Simulation summary

According to GGA-PBE, monoclinic PtIrGeSi in No. 6 has an E_f of -0.6 eV/atom.

At the rVV10 level, trigonal Mo2S2SeTe in No. 156 (biaxially strained by -0.5% in the (0001) plane) shows a lattice parameter a of 3.326 Å, a c lattice constant of 13.11 Å, a mass density of 6.115 g/cm3, an average nearest-neighbour interatomic distance of 2.518 Å, a shortest center-to-vertex distance in the Se coordination polyhedron of 2.570 Å and a maximum distance from Se to its first-shell neighbors of 2.570 Å.

At the GGA-PBEsol level, tetragonal NbAs in No. 109 (+3% strain along the [100] axis, no transverse cell relaxation) shows a strain-induced change in total energy of 12.85 meV per atom and a tension-positive uniaxial stress of 8.028 GPa.

At the SCAN level, orthorhombic Co2MoNb in No. 65 shows a DOS near EF (about ±0.2 eV) of 0.838 states/eV per atom and a ⟨vF⟩ of 4.498 10⁵ m/s.

According to rev-vdW-DF2, tetragonal BiInCu in No. 107 has an E_f of 0.2 eV/atom.

At the SCAN level, rhombohedral NiCo2PtSi8 in No. 160 (remark: doubtful: it includes the strain energy of another functional's geometry) shows an E_f of -0.4 eV/atom.

Experimentally, unstrained Rh3GdB (cubic perovskite, Pm-3m) has a saturation moment per atom of 1.384 μB (powder, in a saturating field, SQUID magnetometry). At the LDA level, cubic Rh3GdB in No. 221 (-2.4% [001] uniaxial strain) shows a net magnetic moment μ of 1.4 μB/atom.

According to HSE06@PBE, a 2D form of MoSSe has a calculated bandgap of 2.3 eV.